With vdW-DF2, we obtain for hexagonal MoSeTe (space group P6̄m2) a V/N of 27 A^3/atom.
With DFT (PBEsol), we obtain for orthorhombic indium gallium aluminum arsenide InGaAlAs₃ (space group Imm2) a V/N of 25 A^3/atom.
With EAM (force field), we obtain for cubic intermetallic ZrCo₂ (space group Fd3̄m) a V/N of 14 A^3/atom. In experiments on it, the volume is 13.89 Å³/atom (diffraction).
Calculations on WC-type tantalum monocarbide with DFT (PBEsol) yield a V/N of 11 A^3/atom. In the lab, TaC (Fm-3m) shows a volume of 11.04 Å³/atom (diffraction).
With DFT (PBEsol), we obtain for tetragonal intermetallic Fe₂Co₃Ag₃ (space group P4mm) (-0.75% uniaxial strain along [001]) a V/N of 13 A^3/atom.
Calculations on rhombohedral intermetallic AgLi₅AlSn (space group R3m) with PET-OMAD-S (machine-learned potential) yield a V/N of 17 A^3/atom.
Calculations on tetragonal intermetallic NiIrCu (space group I4mm) (at 3 GPa) with PET-OMAD-S (machine-learned potential) yield a V/N of 12 A^3/atom.
With PET-MAD-S 1.6 (machine-learned potential), we obtain for Ga5AlN4P2 (space group P3m1) (-1.5% biaxial strain in the (0001) plane) a V/N of 14 A^3/atom.
Calculations on trigonal In₂NP (space group P3m1) with DFT (PBE) yield a V/N of 21 A^3/atom.
Calculations on tetragonal ordered Ni₃Ge₀.₅Si₀.₅ (space group P4/mmm) (-1% biaxial strain in the (001) plane) with PET-OMAD-S (machine-learned potential) yield a V/N of 11 A^3/atom.
Calculations on RuSi (space group Fm-3m) with DFT-LDA yield a V/N of 14 A^3/atom.
With vdW-DF-cx, we obtain for VTi3Si2Ge2 (space group Pm) (+2.4% biaxial strain in the (010) plane) a V/N of 15 A^3/atom.